## PtAuAg2Zn4 (Pmmm)
PBEsol results
calculated density: 12.08 g/cc
average nearest-neighbour interatomic distance: 2.684 angstrom
unit-cell edge length a: 3.491 angstrom
cell length b: 5.838 angstrom
lattice parameter c: 5.865 angstrom
mean Ag-site bond distance (CN = 12): 2.794 angstrom

## Zn₂MgO₃ (C2/m, monoclinic)
PBEsol results
effective mass of electrons: 0.23 m₀

## fluorite-type cobalt disilicide, +2.4% isotropic strain within the (001) plane
PBE results
volume per atom: 13.1 Å³ per atom
lab value: unstrained CoSi2 (Fm-3m): volume 12.87 Å³/atom (diffraction)

## Hg₃Cd₃S₅Te (P3m1, trigonal)
PBEsol results
ΔEf: -0.33 eV per atom

## zinc-blende tantalum carbide, [001]–[110] shear strain: +4.5%
PBE results
theoretical VBM–CBM gap: 0.00 eV

## In₃PAs₂ (I4̄m2, tetragonal), +1.5% isotropic strain within the (001) plane
SevenNet-l3i5 (machine-learned potential) results
frequency of the lowest Γ-point optical mode (negative values denote imaginary frequencies): 56.62 cm^-1

## AgYO₂ (P6₃/mmc, hexagonal), +2.4% isotropic strain within the (0001) plane
PBE results
strain along the (0001) plane normal: -1.391 %

## PtAgRu3 (R3m)
LDA results
volume per atom: 14.1 Å³ per atom